First-principles data

Q: What does GFN1-xTB (tight binding) give for InGa2AlP4 (space group Amm2) (-3% biaxial strain in the (100) plane, other dimensions held)?
A: The E$_{strained}$ − E$_{unstrained}$ is 23.22 meV/atom and the average of the two in-plane principal stresses (tension taken as positive) is -5.789 GPa.

Task: estimate the PBE result for Ga$_{2}$Al$_{3}$Sb$_{4}$As (space group R3m) (remark: doubtful: the gap is so narrow that the bands may be crossed or inverted).
Answer: calculated bandgap 0.03 eV

Task: estimate the LDA result for CdZnSSe (space group P3m1) (-2.4% [0001] uniaxial strain).
Answer: V/N 22.7 Å³/atom

Q: What does LDA give for KNa$_{3}$Ga$_{6}$ (space group I4mm) (under 1.5 GPa)?
A: The V/N is 21.9 Å³/atom.

Task: estimate the PBEsol result for TaPtAl$_{2}$ (space group Pmc2$_{1}$).
Answer: V/N 15.6 Å³/atom

Q: What does CHGNet 0.3.0 (machine-learned potential) give for MgCuZn4O6 (space group P3m1) (at 4 GPa)?
A: The V/N is 11.9 Å³/atom.

Q: What does rVV10 give for B$_{2}$NP (space group P$\bar{3}$m1) (under 3 GPa)?
A: The dilatation ΔV/V is -5.444 %.

Q: What does PW91 give for Au7Zn (space group P2/m) (remark: doubtful: it includes the strain energy of another functional's geometry)?
A: The E$_{f}$ is -0.02 eV atom⁻¹.

Task: estimate the GFN1-xTB (tight binding) result for CSi$_{3}$ (space group P$\bar{4}$m2) (applied [100]–[001] shear of +6.75%).
Answer: calculated bandgap 0.00 eV

Q: What does PBE give for Zn$_{2}$SSe (space group P$\bar{4}$m2) (under biaxial strain of +1.5% in the (001) plane) (remark: without LO-TO splitting)?
A: The highest Γ-point phonon frequency is 263 cm-1.

Q: What does MACE-MPA-0+D3(BJ) (machine-learned potential) give for ScAl$_{3}$N$_{4}$ (space group Pm$\bar{3}$m) (under 12 GPa)?
A: The V/N is 8.7 Å³/atom.

Task: estimate the PBE+D3(BJ) result for Hf$_{2}$ZrNbS$_{8}$ (space group P$\bar{3}$m1) (under biaxial strain of -3% in the (0001) plane).
Answer: calculated bandgap 0.00 eV

Q: What does SevenNet-0+D3(BJ) (machine-learned potential) give for In$_{2}$GaAlO$_{6}$ (space group Cm)?
A: The V/N is 11.9 Å³/atom.

Q: What does PBE+U give for EuPd4Bi12 (space group Im-3)?
A: The max. atomic spin moment m$_{s}$ is 6.760 μB.

Q: What does PBE give for HfZrTi$_{2}$O$_{8}$ (space group Pmmm) (under biaxial strain of +1% in the (001) plane)?
A: The maximum distance from O to its first-shell neighbors is 2.149 angstrom and the lattice strain perpendicular to the (001) planes is -0.378 %.

Q: What does PET-OMat-S (machine-learned potential) give for cubic tungstic oxide (under biaxial strain of +0.8% in the (001) plane)?
A: The E$_{strained}$ − E$_{unstrained}$ is 3.457 meV/atom and the average of the two in-plane principal stresses (tension taken as positive) is 4.738 GPa.

Q: What does r²SCAN+D3(BJ) give for Mo$_{4}$S$_{4}$SeTe$_{3}$ (space group Pm) (+1% biaxial strain parallel to (001), zero out-of-plane strain)?
A: The electron effective mass is 0.69 m₀.

Q: What does PET-MAD-S 1.6 (machine-learned potential) give for BeSnCTe (space group I2$_{1}$2$_{1}$2$_{1}$)?
A: The V/N is 19.3 Å³/atom.

Q: What does LDA give for W$_{2}$MoSi$_{6}$ (space group C222) (under biaxial strain of +1.5% in the (001) plane)?
A: The V/N is 13.4 Å³/atom.

When Li (Im-3m) is measured, the shear modulus is 4.2 GPa (β (bcc, A2)), the Young's modulus is 11.5 GPa (bcc) and the Poisson's ratio is 0.359 (bcc).
Q: What does PET-MAD-S 1.6 (machine-learned potential) give for bcc metallic lithium?
A: The Voigt–Reuss–Hill shear modulus is 4.48 GPa, the polycrystalline Young's modulus (Hill) is 11.94 GPa, the ΔE relative to R$\bar{3}$m is 6.07 meV/atom and the Poisson's ratio ν$_{H}$ in the Hill approximation is 0.332.

Task: estimate the PBE result for 2H-SiGe.
Answer: E$_{f}$ 0.06 eV atom⁻¹

Task: estimate the PET-OMAD-S (machine-learned potential) result for FeB-type titanium monosilicide (space group Pnma).
Answer: V/N 14.5 Å³/atom

Q: What does PET-OMAD-S+D3(BJ) (machine-learned potential) give for WCrO6 (space group Pm) (remark: without LO-TO splitting)?
A: The highest Γ-point phonon frequency is 1048 cm-1.

In experiments on Y3FeB7 (Cmcm), the volume is 11.59 Å³/atom (diffraction).
Task: estimate the CHGNet 0.3.0 (machine-learned potential) result for Y3FeB7 (space group Cmcm).
Answer: V/N 11.4 Å³/atom